DFT results

Within DFT (PBEsol), the (112̄0) facet of trigonal Th₂N₂Se in P3̄m1 (4.0 Å thick film) is found to have an electron affinity of 2.6 eV.
Re_Ga (site 1 of 2) in γ-gallium(II) selenide (1-in-14 replacement) was studied in HSE06+D3(BJ), where its calculated widest gap near the Fermi level equals 1.381 eV and its calculated gap between filled and empty levels equals 1.381 eV. In the lab, undoped GaSe (R3m) shows a band gap of 2.0 eV.
The (010) facet of monoclinic titanium orthosilicate in P2₁/c (8.8 Å thick film) was studied in HSE06 hybrid DFT, where its ionization potential equals 8.9 eV.
Within HISS, a film with its surfaces parallel to the (110) planes of Al₄CoIr₅ (around 8 angstroms thick, outermost cobalt swapped out for rhodium) is found to have a density of states within about 0.2 eV of the Fermi level of 0.291 states/eV per atom, a spin polarisation near the Fermi level of -21.58 % and a largest spin moment on one atom of 2.553 μB.
The (001) facet of cubic CuZr₄Se₄S₄ in F4̄3m (15.6 Å thick film) was studied in r2SCAN meta-GGA, where its density of states within about 0.2 eV of the Fermi level equals 0.249 states/eV per atom.
tetragonal TiInAg₂CuSe₄ in P4̄2m was studied in DFT (PBEsol) (remark: doubtful), where its mean electronic relative permittivity equals 9.083 and its long-wavelength refractive index (mean over directions) equals 3.014.
Srᵢ× in orthorhombic Ag₃Sr₅ in Fmmm (32-atom supercell, Sr-rich conditions) was studied in HSE06 hybrid DFT (remark: doubtful: it includes the strain energy of another functional's geometry), where its formation energy equals 1.9 eV.
Within MGGAC, monoclinic TcSrO₃ in C2/m is found to have a calculated smallest direct gap of 0.747 eV.
A film with its surfaces parallel to the (010) planes of Sn₂RuLa₅ (with a thickness of about 12 Å, orientation given in the ordered crystal's own axes) was studied in r2SCAN meta-GGA, where its work function equals 2.8 eV.
Fe_Sn in chalcopyrite zinc tin antimonide (1-in-8 replacement) was studied in r2SCAN meta-GGA, where its net spin moment of the cell equals 4.001 μB and its largest spin moment on one atom equals 3.450 μB.
The (110) facet of cubic InAgAuY in F4̄3m (9.7 Å thick film) was studied in DFT-LDA, where its density of states within about 0.2 eV of the Fermi level equals 0.582 states/eV per atom.
A two-dimensional crystal of hexagonal tantalum diselenide in P6̄m2 (1-layer) was studied in rev-vdW-DF2 (remark: doubtful: it includes the strain energy of another functional's geometry), where its formation energy equals -0.7 eV/atom.